At the PBEsol+DMFT level, TiHf₂ScC₄ [P2/m] shows a calculated energy band gap of 0.00 eV.
At the rVV10 level, TiCl₂ [Fmm2] ((010) biaxial strain, ε = -0.5%) shows a calculated energy band gap of 0.73 eV.
At the HSE12 level, Ag₃Pt₆Rh [P3m1] shows a calculated energy band gap of 0.00 eV.
According to RS-DDH, BiLi₃O₄ [P2/c] has a calculated energy band gap of 3.82 eV.
At the GGA-PBEsol level, Ca₃SeTe₂ [P3̄m1] shows a calculated energy band gap of 1.33 eV.
At the r²SCAN level, Tl₄CdP₄Se [R3m] (ε_[11̄00] = +3.6%, uniaxial) shows a calculated energy band gap of 0.00 eV.
At the B1WC level, chalcopyrite AlAgS₂ shows a calculated energy band gap of 3.06 eV. In the lab, it shows a band gap of 3.19 eV (single crystal, 300 K, thermoreflectance).
At the TM level, Hf2Ir2Co2GaAl [P-4m2] (-2.4% biaxial strain in the (001) plane) shows a calculated energy band gap of 0.00 eV.
According to DSH, C7H4NiO2S7 [C2/c] (at 4 GPa) has a calculated energy band gap of 0.80 eV.
According to RS-DDH, CsHI₂ [I4/mcm] has a calculated energy band gap of 5.95 eV.
At the rVV10 level, GeWSSe₃ [Pm] shows a calculated energy band gap of 0.00 eV.
According to r2SCAN+SOC, Nb₂Pd₃S₈ [P3̄m1] has a calculated energy band gap of 1.16 eV.
According to HSE, AuCuK₂I₆ [I4/mmm] has a calculated energy band gap of 1.07 eV.
According to r²SCAN, Ga₃PdPt₂LaCa₂ [Amm2] (at p = 6 GPa) has a calculated energy band gap of 0.00 eV.
At the r²SCAN level, Pt₂Pd₃Co₄ [C2/m] shows a calculated energy band gap of 0.00 eV.
At the ωB97X level, Ba₂SeH₂ [I4/mmm] (ε_[100] = -0.8%, uniaxial) shows a calculated energy band gap of 7.59 eV.